Compound & Space group & System & Theory & Formation energy [eV/atom] & measured \\
\hline
tetragonal Ca8GeSb & P4mm & - & vdW-DF-cx & -0.41 & - \\
trigonal Sc4Se3S & P-3m1 & - & DFT (r2SCAN) & -1.92 & - \\
orthorhombic RbInIBr & Pnma & - & HSE06+D3 & -1.18 & - \\
cubic LiYPt2 & Fm-3m & - & DFT (r2SCAN) & -0.93 & - \\
trigonal Pt2HfS6 & P3m1 & - & r2SCAN+rVV10 & -0.89 & - \\
MgTaN2 & R-3m & - & DFT (r2SCAN) & -1.27 & - \\
Ag3CdIn4 & I4/mmm & - & r2SCAN+rVV10 & 0.03 & - \\
monoclinic Se5S & C2 & - & DFT (r2SCAN) & 0.02 & - \\
tetragonal Zr2Nb12N & P4mm & - & DFT (r2SCAN) & -0.25 & - \\
tetragonal AuO & P4_2/mmc & - & DFT (r2SCAN) & 0.05 & - \\
trigonal Sb2Te & P-3m1 & - & r2SCAN+D4 & 0.02 & - \\
ZnBe3Te4 & Pmn21 & - & DFT (r2SCAN) & -0.48 & - \\
cubic barium zirconium oxide & Pm-3m & - & DFT (r2SCAN) & -3.60 & formation enthalpy = -1780 kJ/mol (cubic perovskite, powder, 298.15 K, emf third-law analysis combined with binary oxide data) \\
orthorhombic Li2CdSnS4 & Pmn2_1 & no spin & r2SCAN+rVV10 & -1.01 & - \\
Tm2B5C & Pmc21 & - & DFT (PBEsol) & -0.55 & - \\
orthorhombic LiPtSbS2 & Pca2_1 & - & r2SCAN+rVV10 & -0.71 & - \\
NbMoCN & Pmm2 & - & DFT (PBEsol) & -0.73 & - \\
LiMg3Pd3GeSb2 & Imm2 & - & r2SCAN+rVV10 & -0.62 & - \\
rhombohedral MoSi2N4 & R3m & - & DFT (r2SCAN) & -1.10 & - \\
rhombohedral ScRh3O6 & R3 & - & DFT (r2SCAN) & -1.62 & - \\
monoclinic MgP4Te & P2_1 & - & r2SCAN+rVV10 & -0.31 & - \\
Ruddlesden–Popper Ba3Zr2O7 & - & - & hybrid DFT (HSE06) & -3.29 & - \\
CuMoO4 & P-1 & - & r2SCAN+U & -1.54 & - \\
tetragonal NiPd4In5 & P4/mmm & - & DFT (r2SCAN) & -0.47 & - \\